Formula & Space group & Case & expt. & Functional & Remark & Calculated band gap [eV] \\
\hline
Zr$_3$Ir$_2$In$_3$ & P$\bar{6}$2m & - & - & MS2 & - & 0.0 \\
ordered Mg$_{0.5}$Cd$_{0.5}$S & Pm & - & - & DFT-r2SCAN & - & 2.1 \\
wolframite nickel tungsten oxide & - & biaxially strained by +2% in the (001) plane & NiWO4 (P2/c): optical gap 3.0 eV (from a Tauc plot that assumes an indirect gap, at room temperature, by optical absorption, on a platelet of compacted powder) & r²SCAN+rVV10 & not the ground state & 1.8 \\
LiZrPdGa & I$\bar{4}$m2 & - & - & r²SCAN+D3(BJ)-ATM & - & 1.0 \\